Calculated properties

| Compound | Space group | Case | experiment | Method | Remark | Result |
|---|---|---|---|---|---|---|
| InSb | Cmcm | (010) in-plane biaxial strain of -0.5% | unstrained InSb (F-43m): volume = 34.12 Å³/atom (diffraction) | PET-MAD-S 1.6 (machine-learned potential) | - | volume 28.3 Å³ per atom |
| KZrTe₂ | R3m | - | - | r2SCAN | - | ΘD (elastic) 214.4 K |
| Sr₂LuBiO₆ | C2/m | (010) in-plane biaxial strain of +0.8% | - | r2SCAN | - | volume 14.8 Å³ per atom |
| In₄GeBi₂Te | I-42m | - | - | PET-OMAD-S+D3(BJ) (machine-learned potential) | - | lowest q = 0 optical phonon frequency ν_opt (minus sign if imaginary) 17.09 cm⁻¹ |
| AgAlSe2 | P3m1 | - | AgAlSe2 (I-42d): band gap = 2.55 eV | HSE06 | - | theoretical minimum direct energy gap 2.038 eV; hole conductivity effective mass (directional harmonic mean) 0.496 m₀ |
| Pt₃Rh₂Al | Cmmm | - | - | SevenNet-0 (machine-learned potential) | without LO-TO splitting | highest Γ-point phonon frequency 275 cm⁻¹ |
| SrCaNI | P-6m2 | P3m1 order with 0% unlike pairs | - | r2SCAN | - | energy difference ΔE with respect to the P63mc ordered configuration 0.776 meV per atom |
| C₆H₈Cl₆Cu₂N₄ | P-1 | - | - | r2SCAN+D4 | not the ground state | magnetic moment 0.08 μB per atom |